Simulation summary

formula & symmetry & case & functional & remark & valence band maximum below the vacuum level [eV] & measured \\
\hline
SnSe & - & nanosheet & revPBE & - & 4.54 & - \\
ZrSe2 & P21/c & (100) surface, 12.8 Å film & DFT (PBEsol) & - & 5.53 & ZrSe2 (P-3m1): ionisation energy = 6.12 eV (single crystal, (001) face, photoemission) \\
rhombohedral MoS$_{2}$ & - & nanosheet, 1 ML & DFT-LDA & - & 6.16 & MoS2 (2H monolayer, P63/mmc): ionisation energy = 6.02 eV (monolayer, UPS) \\
hexagonal Na$_{6}$SbBi (11-20) & P-6m2, no. 187 & d$_{slab}$ = 10.7 Å & DFT-LDA & - & 3.70 & - \\
rhombohedral CdBe$_{4}$S$_{3}$Se$_{2}$ (11-20) & R3m, no. 160 & d$_{slab}$ = 3.6 Å & DFT (r2SCAN) & - & 6.61 & - \\
trigonal ZrSn$_{3}$Se$_{8}$ & P-3m1, no. 164 & nanosheet, 2 monolayers & DFT-LDA & - & 6.19 & - \\
trigonal TiSi$_{3}$C$_{4}$ (11-20) & P3m1, no. 156 & d$_{slab}$ = 6.3 Å & DFT-LDA & - & 5.15 & - \\
MgCd3S2Te2 & R3m & (11-20) surface, 10.8 Å film & DFT (PBEsol) & - & 5.45 & - \\
trigonal MgSiN$_{2}$ (11-20) & P3m1, no. 156 & d$_{slab}$ = 4.7 Å & DFT (PBE) & - & 5.11 & - \\
3R-WS2 & R3m & sheet, 1 layer & PW91 & - & 5.73 & WS2 (R3m): ionisation energy = 5.74 eV (film, 1 layer) \\
tetragonal CaCdF$_{4}$ (101) & P4/mmm, no. 123 & d$_{slab}$ = 9.5 Å & revPBE+D3(BJ) & - & 7.93 & - \\
Janus SnSSe & P3m1 & sheet, 4 layers & hybrid DFT (HSE06) & doubtful & 6.79 & - \\
orthorhombic In$_{2}$GaP$_{2}$As (100) & Imm2, no. 44 & d$_{slab}$ = 8.2 Å & DFT (PBEsol) & - & 5.10 & - \\
monoclinic TiGe$_{2}$O$_{6}$ (001) & C2, no. 5 & d$_{slab}$ = 11.6 Å & revPBE & - & 8.09 & - \\
In4GaPAs4 & I-4m2 & (100) surface, 8.4 Å film & AM05 & - & 4.80 & - \\
SnGeS4 & P2/m & sheet, 1 layer & r2SCAN+D3(BJ) & - & 6.80 & - \\